Computed values

Co₂PtGeSi₂ in P4/mmm, #123
functional: r2SCAN
atomic volume: 12.4 Å3/atom

CoNi3Al4 in Pmmm
functional: r2SCAN
calculated energy gap: 0.00 eV

Y₂Pt₄ZnGa₃ in P4̄m2, #115
functional: SevenNet-0 (machine-learned potential)
atomic volume: 18.6 Å3/atom

MnIr₂Al in P4/mmm, #123
functional: PBEsol
remark: doubtful
formation energy: -0.54 eV per atom

FeTi2Si2 in Immm
functional: r2SCAN
incompressibility: 182 GPa

Cu₃Mo₁₃ in Amm2, #38, constrained to the Ti₃Mo₁₃ lattice
functional: HSE06
density of states within about 0.4 eV of the Fermi energy: 0.602 states/eV per atom

Sc₂S₂Se in R3m, #160
functional: rev-vdW-DF2
remark: doubtful
electron band mass: 0.60 m0

SnZnO₂ in P2₁/m, #11
functional: r²SCAN+rVV10
electron band mass: 0.37 m0

Ti₄CoCu₃ in I4mm, #107
functional: EAM (force field)
C44: 75.94 GPa
Poisson's ratio (Voigt–Reuss–Hill average): 0.371
longitudinal wave speed cL in a polycrystal: 4.978 km/s
S-wave velocity of the polycrystalline material: 2.254 km/s
Debye temperature from elastic constants: 309.1 K

KRhAu₃C₆N₆ in P312, #149
functional: LDA
remark: doubtful: it includes the strain energy of another functional's geometry
formation energy: 0.29 eV per atom

β-tungsten diphosphide, shear strain of +4.5% between the [001] and [100] directions
functional: rSCAN
density of states within about 0.2 eV of the Fermi energy: 0.167 states/eV per atom

ZrMoSi in Pnma, #62, biaxially strained by +0.75% in the (001) plane
functional: vdW-DF3-opt1
density of states within about 0.4 eV of the Fermi energy: 0.488 states/eV per atom

KCN₅O₂ in Cc, #9, biaxially strained by -1.5% in the (001) plane
functional: PBEsol
strain energy: 0.750 meV/atom
mean in-plane stress σ∥ (positive = tensile): -0.363 GPa

C₁₂H₁₆Cl₄N₂O₆Pt in P1̄, #2, under 8 GPa
functional: HSE06+D3(BJ)
remark: doubtful: the cell isn't fully relaxed; without LO-TO splitting
maximum zone-center phonon frequency (no LO-TO splitting): 3735 cm⁻¹

La₂VNiO₆ in R3̄, #148, biaxially strained by -0.5% in the (0001) plane
functional: PET-OMat-S (machine-learned potential)
remark: not the ground state
strain energy: 0.568 meV/atom
mean in-plane stress σ∥ (positive = tensile): -1.493 GPa

Ag₃PS₄ (silver thiophosphate) in I4̄2m, #121, biaxially strained by -2% in the (001) plane
functional: HSE06
calculated minimum direct band gap: 2.590 eV
strain energy: 2.908 meV/atom
mean in-plane stress σ∥ (positive = tensile): -1.042 GPa
experimental value: unstrained Ag3PS4 (Pmn21): optical gap 2.43 eV (at room temperature, by diffuse reflectance)

CaCoGe in P4/nmm, #129, under 6 GPa
functional: HISS
C33: 138.6 GPa
C44: 46.13 GPa
Poisson's ratio (Voigt–Reuss–Hill average): 0.241
longitudinal wave speed cL in a polycrystal: 5.796 km/s
S-wave velocity of the polycrystalline material: 3.384 km/s
Debye temperature from elastic constants: 432.2 K

SrTlO₆Br in P312, #149
functional: HSE06
remark: doubtful: two programs disagree under PBEsol
formation energy: -0.59 eV per atom

K₃NaNb₄O₁₂ in Im3̄m, #229, biaxially strained by -2.4% in the (111) plane
functional: M11
calculated energy gap: 8.30 eV

SrPdSb₂O₆ in R3, #146
functional: PBEsol+DMFT
largest long-lived d-shell local moment in the paramagnetic state: 0.000 μB
maximum instantaneous local moment of a d shell: 1.111 μB

Sn₃S₄Te₂ in P3m1, #156
functional: rev-vdW-DF2
atomic volume: 25.4 Å3/atom

Hf₂N₂Se in Immm, #71
functional: PBEsol
Poisson's ratio (Voigt–Reuss–Hill average): 0.300
longitudinal wave speed cL in a polycrystal: 4.955 km/s
S-wave velocity of the polycrystalline material: 2.649 km/s
Debye temperature from elastic constants: 342.0 K

MoCo₃Pt₂Ni₂ in P4̄m2, #115, under 4 GPa
functional: LDA
total magnetic moment per atom: 0.57 μB/atom

TlInF₆ in R3̄, #148
functional: HSE06
remark: doubtful: it relaxed to a cell whose proportions differ from the given one's by over 8%
formation energy: -2.26 eV per atom